Simulation summary

Task: estimate the PET-OMAD-S (machine-learned potential) result for rocksalt barium telluride (#225).
Answer: B0 30 GPa
As measured, it has a bulk modulus of 29.4 GPa (high-pressure x-ray diffraction).

Task: estimate the HSE06 hybrid DFT result for Cu4TiTe4 (I-42m) (+1.5% uniaxial strain along [110], other dimensions held).
Answer: calculated lowest direct band-gap energy E_dir 1.842 eV

Q: What does DFT-LDA give for rhombohedral MgCd4S2Se3 (#160)?
A: The average volume per atom is 25.9 Å³/atom.

Q: What does SCAN+rVV10 give for Pb2In2O5 (P4/mmm)?
A: The calculated lowest direct band-gap energy E_dir is 1.243 eV.

Q: What does mTASK give for orthorhombic ScGa2N3 (#44) (remark: doubtful)?
A: The orientationally averaged effective hole mass (harmonic average) is 1.940 m_e.

Q: What does SevenNet-0 (machine-learned potential) give for ZnAl3 (I4/mmm)?
A: The B0 is 66 GPa.

Q: What does HSEsol+SOC give for orthorhombic WRu (#51) (lattice parameters set to WPt values)?
A: The calculated band-gap energy is 0.00 eV.
When unstrained WRu (phase not stated) is measured, the band gap is 0 eV (a metal, no gap).

Task: estimate the CHGNet 0.3.0+D3(BJ) (machine-learned potential) result for trigonal Sr2CoZnO2Se2 (#156) (remark: not the ground state; without LO-TO splitting).
Answer: ω_max(Γ) 546 1/cm

Task: estimate the RPA@r2SCAN result for rhombohedral MgLaAg2 (#166).
Answer: E_form -0.25 eV atom⁻¹

Q: What does WC give for CrB-type VB (Cmcm)?
A: The lowest zone-centre optic mode frequency (negative when imaginary) is 289.5 1/cm.

Q: What does r2SCAN meta-GGA give for hexagonal NaIrS2 (#194)?
A: The average volume per atom is 18.1 Å³/atom.

Task: estimate the DFT-LDA result for tetragonal CoAuSn4 (#123).
Answer: calculated band-gap energy 0.00 eV

Q: What does MACE-MPA-0+D3(BJ) (machine-learned potential) give for monoclinic tin arsenide (#12)?
A: The average volume per atom is 27.8 Å³/atom.

Q: What does PET-OMat-S (machine-learned potential) give for tetragonal ordered AlP0.75As0.25 (#121)?
A: The E_form is -0.59 eV atom⁻¹.

Q: What does DFT (PBEsol) give for triclinic ordered Ni5Si0.5Ge0.5 (#2)?
A: The mean bond length at the Ge site for 12-fold coordination is 2.475 Å.

Task: estimate the r2SCAN+SOC result for monoclinic Li3AgBr3I (#8).
Answer: conduction-band effective mass 0.38 m_e

Task: estimate the HSE06+BSE result for cubic aluminum niobate (#216) (pressure: 2 GPa).
Answer: energy of the lowest optically active exciton 4.185 eV and refractive index at 589 nm including excitonic effects 1.615

Task: estimate the r2SCAN meta-GGA result for CsNa2RhCl6 (R-3) (at 4 GPa) (remark: without LO-TO splitting).
Answer: ω_max(Γ) 335 1/cm

Task: estimate the r2SCAN meta-GGA result for orthorhombic strontium peroxide (#63) (remark: without LO-TO splitting).
Answer: ω_max(Γ) 888 1/cm
In the lab, SrO2 (I4/mmm) shows a highest zone-centre phonon of 865 cm⁻¹ (powder, Raman).

Task: estimate the r2SCAN meta-GGA result for tetragonal TaCu2Al (#99).
Answer: ρ0λ within the basal plane 10.87 10⁻¹⁶ Ω m² and (ρλ)_c 12.11 10⁻¹⁶ Ω m²

Task: estimate the TASK result for akimotoite (magnesium metasilicate) (#148) (applied [11-20]–[0001] shear of +6.75%).
Answer: calculated lowest direct band-gap energy E_dir 8.906 eV
Measurements on unstrained MgSiO3 (enstatite, Pbca) find a band gap of 8.8 eV (300 K, normal-incidence specular reflectance).

Q: What does DD-RSH-CAM give for orthorhombic yttrium scandate (#74)?
A: The calculated lowest direct band-gap energy E_dir is 6.432 eV.

Task: estimate the EV93 result for chalcopyrite silver aluminum sulfide (#122).
Answer: calculated lowest direct band-gap energy E_dir 2.655 eV
As measured, it has a band gap of 3.13 eV (single crystal, room-temperature gap).

Q: What does PET-OMat-S (machine-learned potential) give for monoclinic MgCd3SeTe2S (#6) (remark: without LO-TO splitting)?
A: The ω_max(Γ) is 318 1/cm.

Q: What does HSE06 hybrid DFT give for tetragonal RbNaLi2S2 (#99)?
A: The calculated lowest direct band-gap energy E_dir is 3.374 eV.

Q: What does HSE12s give for gahnite (zinc aluminate)?
A: The calculated band-gap energy is 6.43 eV.

Task: estimate the r2SCAN meta-GGA result for cubic BaRaCaSeO6 (#216) (remark: without LO-TO splitting).
Answer: ω_max(Γ) 692 1/cm

Q: What does r2SCAN meta-GGA give for rhombohedral Al5N2P3 (#160) (lattice parameters set to Ga5N2P3 values)?
A: The mean nearest-neighbour distance is 2.110 Å and the Al-site bond distance averaged over the first neighbor shell is 2.199 Å.

Q: What does PBEsol+DMFT give for pseudobrookite-type aluminum titanate?
A: The largest long-lived d-shell local moment in the paramagnetic state is 0.043 Bohr magnetons and the maximum instantaneous local moment of a d shell is 1.172 Bohr magnetons.

Q: What does SevenNet-l3i5 (machine-learned potential) give for rhombohedral Cd3In2O6 (#160)?
A: The B0 is 116 GPa.

Task: estimate the PET-OMat-S (machine-learned potential) result for gallium nitride (-2.4% [1-100] uniaxial strain).
Answer: average volume per atom 11.6 Å³/atom
Experiment gives unstrained GaN (P63mc) a volume of 11.52 Å³/atom (diffraction).

Q: What does DFT (PBEsol) give for Zr3GeO8 (Pmmm)?
A: The average volume per atom is 12.0 Å³/atom.
In the lab, Zr3GeO8 (I-42m) shows a volume of 10.91 Å³/atom (diffraction).